Computed values

With r2SCAN meta-GGA, we obtain for cubic Laves phase YNi<sub>2</sub> a ΔH<sub>f</sub> of -0.36 eV/atom. With r2SCAN meta-GGA, we obtain for Ti<sub>2</sub>W<sub>2</sub>C<sub>3</sub> in C2/m, No. 12 a ΔH<sub>f</sub> of -0.58 eV/atom. Calculations on WHg<sub>7</sub>As<sub>16</sub> in P1, No. 1 with r2SCAN+rVV10 yield a ΔH<sub>f</sub> of 0.20 eV/atom. With HSE06 hybrid DFT, we obtain for Rb2KYF6 in P21/c a ΔH<sub>f</sub> of -3.46 eV/atom. With r2SCAN meta-GGA, we obtain for Ca<sub>2</sub>Pt<sub>2</sub>Sb in Immm, No. 71 a ΔH<sub>f</sub> of -1.08 eV/atom. With HSE06+D3, we obtain for B<sub>31</sub>AsN<sub>32</sub> in Imm2, No. 44 a ΔH<sub>f</sub> of -1.20 eV/atom. With HSE06 hybrid DFT, we obtain for Zn<sub>3</sub>Al<sub>2</sub>S<sub>6</sub> in R3, No. 146 a ΔH<sub>f</sub> of -1.07 eV/atom. Measurements on ScZn (Pm-3m) find a formation enthalpy of -83 kJ/mol (298 K, high-temperature direct synthesis calorimetry). Calculations on B2 ScZn with DFT (PBEsol) yield a ΔH<sub>f</sub> of -0.39 eV/atom. With HSE06 hybrid DFT, we obtain for Ca16N8IF7 in P-1 a ΔH<sub>f</sub> of -1.90 eV/atom. Measurements on PbS (Fm-3m) find a formation enthalpy of -100.4 kJ/mol (298 K). With vdW-DF3-opt2, we obtain for rock-salt lead sulphide a ΔH<sub>f</sub> of -0.60 eV/atom. Calculations on NaZn<sub>2</sub>GaTe<sub>4</sub> in I-42m, No. 121 with r2SCAN+rVV10 yield a ΔH<sub>f</sub> of -0.56 eV/atom. With r2SCAN+U+rVV10, we obtain for La<sub>2</sub>MgNiO<sub>6</sub> in R-3, No. 148 a ΔH<sub>f</sub> of -2.84 eV/atom. In experiments on ZrAl3 (I4/mmm), the formation enthalpy is -196 kJ/mol, or -0.5079 eV/atom (Knudsen effusion). Calculations on cubic zirconium trialuminide with r2SCAN meta-GGA yield a ΔH<sub>f</sub> of -0.50 eV/atom. Calculations on thortveitite-type cobalt(II) pyrophosphate with r2SCAN meta-GGA yield a ΔH<sub>f</sub> of -1.98 eV/atom. With HSE06 hybrid DFT, we obtain for BaAl<sub>2</sub>O(BO<sub>3</sub>)<sub>2</sub> in R32, No. 155 a ΔH<sub>f</sub> of -2.96 eV/atom. With r2SCAN+rVV10, we obtain for KPb<sub>2</sub>(CO<sub>3</sub>)<sub>2</sub>F in P6<sub>3</sub>/mmc, No. 194 a ΔH<sub>f</sub> of -1.80 eV/atom. Calculations on BaZnS<sub>2</sub> in Pnma, No. 62 with r2SCAN+rVV10 yield a ΔH<sub>f</sub> of -1.70 eV/atom. With r2SCAN meta-GGA, we obtain for Y<sub>2</sub>Si in Cmcm, No. 63 a ΔH<sub>f</sub> of -0.62 eV/atom. With r2SCAN+rVV10, we obtain for ZrB<sub>4</sub> in P4/mbm, No. 127 (no spin) a ΔH<sub>f</sub> of -0.42 eV/atom. Calculations on Zr<sub>2</sub>Te<sub>3</sub> in R-3, No. 148 with r2SCAN meta-GGA yield a ΔH<sub>f</sub> of -1.07 eV/atom. Measurements on SiAs2 (Pbam) find a formation enthalpy of -11.1 kJ/mol, or -0.03835 eV/atom (298 K, direct synthesis drop calorimetry). With vdW-DF-cx, we obtain for orthorhombic silicon diarsenide a ΔH<sub>f</sub> of -0.06 eV/atom. Calculations on Ru<sub>4</sub>Ir<sub>3</sub> in R-3m, No. 166 with r2SCAN meta-GGA yield a ΔH<sub>f</sub> of -0.02 eV/atom. With r2SCAN meta-GGA, we obtain for CuHgInTe<sub>3</sub> in Cm, No. 8 a ΔH<sub>f</sub> of -0.31 eV/atom. When Tl2CO3 (C2/m) is measured, the formation enthalpy is -699.6 kJ/mol (298.15 K). Calculations on Tl2CO3 in C2/m with r2SCAN+rVV10 yield a ΔH<sub>f</sub> of -1.24 eV/atom. Experiment gives LaS (Fm-3m) a formation enthalpy of -2.36 eV/atom (298 K). With r2SCAN+rVV10, we obtain for rock-salt lanthanum monosulphide in Fm-3m, No. 225 a ΔH<sub>f</sub> of -2.47 eV/atom. With r2SCANh, we obtain for Bi24SnGeO40 in P23 a ΔH<sub>f</sub> of -1.31 eV/atom. With r2SCAN meta-GGA, we obtain for LaZn<sub>2</sub>Al<sub>2</sub> in I4/mmm, No. 139 a ΔH<sub>f</sub> of -0.51 eV/atom. Calculations on sodium metaantimonite in Pbca, No. 61 with r2SCAN meta-GGA yield a ΔH<sub>f</sub> of -1.62 eV/atom. Calculations on NaLaS2 in I41/amd with r2SCAN+rVV10 yield a ΔH<sub>f</sub> of -2.13 eV/atom. Measurements on CaTiO3 (Pnma) find a formation enthalpy of -1660.6 kJ/mol (298 K). With r2SCAN meta-GGA, we obtain for cubic perovskite calcium titanium oxide a ΔH<sub>f</sub> of -3.38 eV/atom. With HSE06+D3, we obtain for N<sub>16</sub>PoS<sub>15</sub>F<sub>48</sub> in Cm, No. 8 a ΔH<sub>f</sub> of -0.82 eV/atom. Experiment gives CuGa2O4 (Fd-3m) a formation enthalpy of -1228 kJ/mol, or -1.8182 eV/atom (298 K). With r2SCAN+rVV10, we obtain for copper(II) gallate in I4<sub>1</sub>/amd, No. 141 a ΔH<sub>f</sub> of -1.70 eV/atom.